Calculated properties

Formula & Symmetry & Case & Method & Volume [Å^3/atom] & observed \\
\hline
Hf2PbC MAX phase & - & -1.5% biaxial strain in the (0001) plane & PBEsol & 17.3 & - \\
Ba2SrS3 & Immm & - & r2SCAN+rVV10 & 30.8 & - \\
monoclinic Ba2Mn2Ni2SbAs3 & C2 & - & SevenNet-l3i5 (machine-learned potential) & 22.1 & - \\
tetragonal Al2AsSb & P-4m2 & -1.5% uniaxial strain along [110] & PBEsol & 25.8 & - \\
orthorhombic GaAl4PAs4 & Imm2 & at 3 GPa & r²SCAN & 21.6 & - \\
tetragonal InGaSbP & P4/nmm & - & PBEsol & 21.9 & - \\
LuSi & Cmcm & - & HSE12s+SOC & 20.1 & - \\
rhombohedral Rb4SnP2 & R-3m & - & PBEsol & 40.4 & - \\
cubic HfPtSi & F-43m & at 5 GPa & PBEsol & 17.8 & HfPtSi (Pnma) at ambient pressure: volume = 15.91 Å³/atom (diffraction) \\
orthorhombic MoGaO4 & Cmmm & - & PBEsol & 10.4 & - \\
orthorhombic Ru2PtNi & Cmmm & - & r²SCAN & 13.3 & - \\
tetragonal Cu2GaTlS4 & I-42m & - & r²SCAN & 20.3 & - \\
tetragonal LaLuScCd3 & I4/mmm & - & MACE-MPA-0 (machine-learned potential) & 25.7 & - \\
tetragonal MgCuP & P4/nmm & - & vdW-DF2 & 16.4 & - \\
monoclinic Sc2AsSe & C2/m & - & LDA & 19.2 & - \\
orthorhombic SiGe & I2_12_12_1 & - & GFN1-xTB (tight binding) & 23.1 & - \\
triclinic MgZn2SSeTe & P1 & - & r²SCAN & 24.6 & - \\
rhombohedral NaGeSb & R3m & - & SCAN & 27.5 & - \\
BaHfRhP2 & F222 & - & HSE06 & 21.9 & - \\
Ti3ZnAl2 & P4/mmm & - & r²SCAN & 15.7 & - \\
Mn2CoAl & F-43m & -1.5% biaxial strain in the (110) plane & PET-OMat-S+D3(BJ) (machine-learned potential) & 11.1 & - \\
LaTiO & P4/nmm & - & HSE06 & 17.9 & - \\
TiMo2 & Fd-3m & - & PBEsol & 16.4 & - \\
chalcopyrite AgInTe2 & - & +2.25% uniaxial strain along [110] & r²SCAN & 34.3 & unstrained AgInTe2 (I-42d): volume = 33.02 Å³/atom (diffraction) \\